First-principles data

According to r2SCAN, sodium carbide (NaC) (Immm) has an average volume per atom of 18 Å³ per atom. Experiment gives NaC (Immm) a volume of 18.05 Å³/atom (diffraction). According to PBE+D3, ordered Mg$_{0.5}$Zn$_{2.5}$Al$_{2}$N$_{4}$ (C2) (remark: doubtful: it includes the strain energy of another functional's geometry) has a formation energy referenced to the C2/c phases of Mg$_{3}$Al$_{2}$N$_{4}$ and Zn$_{3}$Al$_{2}$N$_{4}$ of 18.97 meV atom⁻¹. At the PBEsol level, the (110) surface plane of divanadium nitride (V$_{2}$N) (I4$_{1}$/amd) (5.6 Å film) shows a mean nearest-neighbour distance of 1.886 Å, a height difference between the highest and lowest nuclei in the film of 4.255 Å and a minimum interatomic distance of 1.822 Å. At the PBEsol level, the Pb$_{2}$SnSe$_{3}$ (11$\bar{2}$0) surface (P$\bar{3}$m1) (6.4 Å film) shows a mean nearest-neighbour distance of 2.890 Å, a height difference between the highest and lowest nuclei in the film of 4.170 Å and a minimum interatomic distance of 2.774 Å. At the PBEsol level, the (10-10) surface of L11 NiCu (R-3m) (3.6 Å film) shows a net magnetization of 0.3 Bohr magnetons per atom. At the PBE level, the (110) surface of Co2ZnSn (P4/mmm) (4.3 Å film) shows a net magnetization of 0.6 Bohr magnetons per atom. At the HSE06@PBE level, a sheet of PbSnO2 (Pmma) (1 layer) shows a calculated direct band gap of 3.597 eV. At the rev-vdW-DF2 level, a sheet of HfSnS2Se2 (Pm) (1 layer) (remark: doubtful) shows a vacuum work function of 6.3 eV. According to LDA, the Si$_{3}$C (11$\bar{2}$0) surface (P3m1) (10.1 Å film) (remark: doubtful: it includes the strain energy of another functional's geometry) has an E$_{surf}$ of 0.7 J m-2. At the HSE06 level, the alpha-quartz silica (10$\bar{1}$0) surface (7.1 Å film) (remark: doubtful: the cell's symmetry or starting geometry may have kept it from a lower structure) shows a calculated direct band gap of 3.779 eV. As measured, bulk SiO2 (P42/mnm) has an optical gap of 8.75 eV (single crystal, 290 K, optical absorption threshold). According to r2SCAN, CuNiSn$_{8}$ (C222) has an electronic density of states near the Fermi level (within about 0.4 eV) of 0.395 states/eV per atom. At the PET-MAD-S 1.6 (machine-learned potential) level, neutral F in an interstitial position in ordered HfSSe$_{0.5}$Te$_{0.5}$ (Pm) (24-atom cell, from the pure elements) (remark: doubtful: it includes the strain energy of another functional's geometry) shows a formation enthalpy of -2.4 eV.